{"compound": "Ti2Cr2CN3", "space_group": "Cmm2, no. 35", "system": "+1.5% uniaxial strain along [001]", "method": "PBEsol", "volume per atom [A^3/atom]": 9.0}
{"compound": "hexagonal Be3N2", "method": "PBEsol", "volume per atom [A^3/atom]": 6.9, "measured": "Be3N2 (Ia-3): volume = 6.75 Å³/atom (diffraction)"}
{"compound": "Hf2Ni3CuAl2", "space_group": "P3m1, no. 156", "system": "at 6 GPa", "method": "SevenNet-0 (machine-learned potential)", "volume per atom [A^3/atom]": 14.2}
{"compound": "VNi3Se4", "space_group": "P-42m, no. 111", "system": "+1% biaxial strain in the (001) plane", "method": "HSEsol", "volume per atom [A^3/atom]": 18.2}
{"compound": "Cd3Hg2S3Te2", "space_group": "I-4m2, no. 119", "system": "+1.2% uniaxial strain along [001]", "method": "SOGGA11", "volume per atom [A^3/atom]": 32.3}
{"compound": "Mo3S4Se2", "space_group": "Cm, no. 8", "system": "-1.5% biaxial strain in the (001) plane", "method": "PET-OMat-S+D3(BJ) (machine-learned potential)", "volume per atom [A^3/atom]": 17.8}
{"compound": "Mo2IrPt5", "space_group": "Amm2", "method": "PBEsol", "volume per atom [A^3/atom]": 14.9}
{"compound": "Pb2CdSnS4", "space_group": "P4mm, no. 99", "system": "+1% biaxial strain in the (001) plane", "method": "r2SCAN", "volume per atom [A^3/atom]": 25.3}
{"compound": "Nb2Ti2BiSb", "space_group": "I4mm", "method": "PET-MAD-S 1.6 (machine-learned potential)", "volume per atom [A^3/atom]": 20.7}
{"compound": "PdCo2PtIn2", "space_group": "P3m1, no. 156", "method": "PBEsol", "volume per atom [A^3/atom]": 15.0}
{"compound": "C14H10N2", "space_group": "P21/c, no. 14", "system": "at 2 GPa", "method": "PBEsol+D3", "volume per atom [A^3/atom]": 7.8, "measured": "C14H10N2 (P21/c) at ambient pressure: volume = 9.51 Å³/atom (296 K, diffraction)"}
{"compound": "Pb4BiSbBr2", "space_group": "Cmmm, no. 65", "method": "r2SCAN", "volume per atom [A^3/atom]": 33.8}
{"compound": "FeCo4Pd", "space_group": "P3m1, no. 156", "method": "PBEsol", "volume per atom [A^3/atom]": 11.4}
{"compound": "Cr2Mn", "space_group": "C2/m", "system": "+1.5% biaxial strain in the (010) plane", "method": "PBEsol", "volume per atom [A^3/atom]": 11.1}
{"compound": "Ba4BiTe2Br", "space_group": "I4/mmm, no. 139", "method": "r2SCAN", "volume per atom [A^3/atom]": 43.7}
{"compound": "NbAuIn", "space_group": "P63/mmc, no. 194", "method": "PBEsol", "volume per atom [A^3/atom]": 18.3}
{"compound": "Ca3WO6", "space_group": "Fm-3m, no. 225", "system": "at 3 GPa", "method": "r2SCAN", "volume per atom [A^3/atom]": 13.5, "measured": "Ca3WO6 (P21/c) at ambient pressure: volume = 12.91 Å³/atom (diffraction)"}
{"compound": "SrAu2", "space_group": "P6/mmm, no. 191", "method": "PET-OMat-S (machine-learned potential)", "volume per atom [A^3/atom]": 26.5, "measured": "SrAu2 (Imma): volume = 24.15 Å³/atom (diffraction)"}
{"compound": "Mg4HgSe5", "space_group": "R-3m", "method": "PBEsol", "volume per atom [A^3/atom]": 20.9}
{"compound": "Nb3Mo5", "space_group": "Imm2, no. 44", "method": "r2SCAN", "volume per atom [A^3/atom]": 16.4}
{"compound": "ZrMo2S8", "space_group": "P-3m1, no. 164", "method": "PET-OMAD-S+D3(BJ) (machine-learned potential)", "volume per atom [A^3/atom]": 23.1}
{"compound": "Y2Mn3FeSi4", "space_group": "P-4m2, no. 115", "method": "r2SCAN", "remark": "doubtful", "volume per atom [A^3/atom]": 15.7}
{"compound": "UAuCu4", "space_group": "F-43m, no. 216", "system": "+0.8% uniaxial strain along [001]", "method": "MACE-MPA-0 (machine-learned potential)", "remark": "not the ground state", "volume per atom [A^3/atom]": 15.3}
{"compound": "TiRhCoGe", "space_group": "R3m", "system": "+0.8% biaxial strain in the (0001) plane", "method": "SevenNet-l3i5 (machine-learned potential)", "volume per atom [A^3/atom]": 13.7}
{"compound": "Hf4Fe3Co", "space_group": "Pmmm, no. 47", "method": "PET-OMat-S (machine-learned potential)", "volume per atom [A^3/atom]": 15.5}
{"compound": "W5Mo", "space_group": "P4/mmm, no. 123", "method": "PBEsol", "volume per atom [A^3/atom]": 15.7}
{"compound": "Ba3Sc2HfO9", "space_group": "P-3m1", "system": "-1% biaxial strain in the (0001) plane", "method": "r2SCAN", "volume per atom [A^3/atom]": 14.5}
{"compound": "CuHgAlSe3", "space_group": "Cm, no. 8", "method": "SevenNet-l3i5 (machine-learned potential)", "volume per atom [A^3/atom]": 24.8}
{"compound": "LiAlO2", "space_group": "P63/mmc", "system": "at 8 GPa", "method": "rigid-ion Morse (force field)", "volume per atom [A^3/atom]": 9.5, "measured": "LiAlO2 (P41212) at ambient pressure: volume = 10.43 Å³/atom (345 K, diffraction)"}
{"compound": "NbMn4Co", "space_group": "F-43m, no. 216", "method": "PET-OMat-S (machine-learned potential)", "volume per atom [A^3/atom]": 12.1}
{"compound": "L10 CoPt", "space_group": "P4/mmm, no. 123", "method": "SOGGA", "volume per atom [A^3/atom]": 12.8, "measured": "volume = 13.34 Å³/atom (diffraction)"}
{"compound": "La4Cu4As3P", "space_group": "Imm2", "system": "at 3 GPa", "method": "r2SCAN", "volume per atom [A^3/atom]": 20.5}